{"formula": "InSiS3", "sg": "P-31m", "xc": "HSE06+D3", "lattice constant a [Å]": 6.190, "lattice constant c [Å]": 6.710, "density [g/cm³]": 3.566, "mean distance to the nearest neighbour [Å]": 2.235, "mean spacing of the layers [Å]": 6.710}
{"formula": "Zr2Rh2Au", "sg": "P4/mbm", "xc": "rev-vdW-DF2", "calculated band gap [eV]": 0.00}
{"formula": "Ti4Ir7Ge6", "sg": "Im-3m", "case": "neutral germanium-on-iridium antisite defect (6-fold site), 34-atom supercell", "xc": "r2SCAN+D3(BJ)", "density of states within about 0.4 eV of the Fermi level [states/eV per atom]": 0.656}
{"formula": "Mg3Sc4Rh", "sg": "P4/mmm", "case": "neutral scandium vacancy (13-fold site), 32-atom supercell", "xc": "r²SCAN", "density of states within about 0.4 eV of the Fermi level [states/eV per atom]": 0.812, "spin polarisation near the Fermi level [%]": 11.97, "largest spin moment on one atom [μB]": 0.481}
{"formula": "W2Re2SSe7", "sg": "P1", "case": "neutral W-on-Se antisite (site 3 of 7), 24-atom cell, from the pure elements", "xc": "HSE", "remark": "doubtful: it includes the strain energy of another functional's geometry", "formation energy [eV]": 4.89}
{"formula": "zircon-type YbAsO4", "xc": "GGA-PBEsol", "volume [Å³ per atom]": 12.5, "measured": "volume = 12.64 Å³/atom (293 K, diffraction)"}
{"formula": "LiRaAgAs2", "sg": "I-4m2", "case": "neutral radium vacancy, 25-atom supercell, referenced to the pure elements", "xc": "GGA-PBEsol", "formation energy [eV]": 3.12}
{"formula": "GaAl7P7As", "sg": "Cm", "xc": "MGGAC", "calculated widest gap near the Fermi level [eV]": 2.280, "calculated gap between filled and empty levels [eV]": 2.280}
{"formula": "HfSeH2", "sg": "R-3m", "case": "neutral lithium interstitial, 32-atom supercell, referenced to the pure elements", "xc": "HSE06+D3(BJ)", "remark": "doubtful: it includes the strain energy of another functional's geometry", "formation energy [eV]": -1.47}
{"formula": "Nb5Se4", "sg": "I4/m", "xc": "r²SCAN", "lattice constant a [Å]": 9.940, "lattice constant c [Å]": 3.451, "measured": "a = 9.871, c = 3.453 Å (Ti5Te4 type)"}
{"formula": "AuAsTe", "sg": "C2/m", "xc": "r²SCAN", "lattice constant a [Å]": 12.33, "lattice constant b [Å]": 6.017, "lattice constant c [Å]": 4.101, "density [g/cm³]": 8.949, "mean distance to the nearest neighbour [Å]": 2.569, "β of the conventional cell [°]": 103.0}
{"formula": "NbPtGe", "sg": "P21/m", "case": "(010) surface, 5.8 Å film", "xc": "r²SCAN", "work function [eV]": 4.62}
{"formula": "HfZrMo", "sg": "I4mm", "case": "(100) surface, 5.0 Å film", "xc": "HSE", "calculated band gap [eV]": 0.00}
{"formula": "Ba2MgBi2", "sg": "Cmc21", "case": "(110) face, 14.4 Å thick layer", "xc": "r2SCAN+SOC", "remark": "doubtful: it includes the strain energy of another functional's geometry", "surface energy [J/m²]": 0.65}
{"formula": "Al2BP2As", "sg": "I-4m2", "case": "(100) face, 9.1 Å thick layer", "xc": "rSCAN", "electron affinity [eV]": 5.11}
{"formula": "CrMoAs2", "sg": "Pmc21", "case": "(010) face, 12.5 Å thick layer", "xc": "HSE", "remark": "doubtful: it includes the strain energy of another functional's geometry", "surface energy [J/m²]": 2.40}
{"formula": "TaVMo6", "sg": "P4/mmm", "case": "scandium-for-tantalum substitution, 1 out of 4", "xc": "GGA-PBEsol", "density of states within about 0.4 eV of the Fermi level [states/eV per atom]": 0.591}
{"formula": "ScInTiZnN", "sg": "Pmmm", "xc": "HSE", "remark": "doubtful: it includes the strain energy of another functional's geometry", "energy of mixing from Sc2TiZnN and In2TiZnN in the P4/mmm structure [meV/atom]": -55.16}
{"formula": "ScInN2", "sg": "P3m1", "case": "(11-20) face, 3.6 Å thick layer", "xc": "HSE", "calculated band gap [eV]": 2.36}
{"formula": "Mg3ZnO4", "sg": "R3m", "case": "Ag substituting for Mg (site 2 of 6), 16.7% Ag", "xc": "r²SCAN", "calculated widest gap near the Fermi level [eV]": 1.679, "calculated gap between filled and empty levels [eV]": 0.582}
{"formula": "ZrS2", "case": "vanadium-for-zirconium substitution in a sheet, V doping level: 25%", "xc": "HISS", "net spin moment of the cell [μB]": 1}
{"formula": "MoCo3Si4", "sg": "R3", "case": "neutral nitrogen interstitial, 32-atom supercell", "xc": "GGA-PBEsol", "density of states within about 0.4 eV of the Fermi level [states/eV per atom]": 0.698}
{"formula": "RbAgS3", "sg": "C2/c", "xc": "r²SCAN", "volume [Å³ per atom]": 27.2}
{"formula": "Ti3Sn", "sg": "Pm-3m", "case": "Pt substituting for Sn, 25% Pt", "xc": "MGGAC", "density of states within about 0.4 eV of the Fermi level [states/eV per atom]": 1.235}
{"formula": "chalcopyrite AgGaTe2", "case": "zirconium-for-silver substitution, 1 out of 8", "xc": "r²SCAN", "lattice constant a [Å]": 6.383, "lattice constant c [Å]": 12.31, "mean distance from the doped site to its 4 nearest neighbours [Å]": 2.829, "change in volume per atom [%]": 2.100}
{"formula": "BeCdGe2As4", "sg": "I-4", "case": "neutral germanium-on-arsenic antisite defect, 32-atom supercell, referenced to the pure elements", "xc": "SG4", "remark": "doubtful: it includes the strain energy of another functional's geometry", "formation energy [eV]": 0.74}
{"formula": "YZn2Ga2", "sg": "I4/mmm", "case": "(100) face, 10.1 Å thick layer", "xc": "LDA", "work function [eV]": 4.37}
{"formula": "WCo5", "sg": "P-62m", "case": "vanadium-for-tungsten substitution, 1 out of 6", "xc": "MACE-MPA-0 (machine-learned potential)", "substitution energy [eV]": -0.42}
{"formula": "MnPdNi2", "sg": "P4/mmm", "case": "neutral manganese vacancy, 32-atom supercell, referenced to the pure elements", "xc": "r²SCAN", "formation energy [eV]": 2.68}
{"formula": "Mo3WCr9", "sg": "R3m", "xc": "HSE", "calculated band gap [eV]": 0.00}
{"formula": "Co3Si", "sg": "P63/mmc", "case": "W substituting for Co, 1 in 18", "xc": "LDA", "density of states within about 0.4 eV of the Fermi level [states/eV per atom]": 1.236}
{"formula": "Sc4Co3Ga", "sg": "P4/mmm", "case": "neutral cobalt vacancy (site 1 of 2), 32-atom supercell, referenced to the pure elements", "xc": "PET-OMat-S (machine-learned potential)", "formation energy [eV]": 1.01}